γ-GaSe, under biaxial strain of +1% in the (0001) plane by PBE+D3(BJ) => volume per atom 24.9 Å3/atom [observed: unstrained GaSe (P63/mmc): volume = 24.24 Å³/atom (diffraction)]
D022 Ni3V (I4/mmm), at 16 GPa by LDA => volume per atom 9.9 Å3/atom [observed: Ni3V (I4/mmm) at ambient pressure: volume = 11.31 Å³/atom (diffraction)]
Al3As4In (P-43m) by PBE => volume per atom 24.9 Å3/atom
CoNiPt2 (P3m1), under biaxial strain of -3% in the (0001) plane by EAM (force field) => volume per atom 12.6 Å3/atom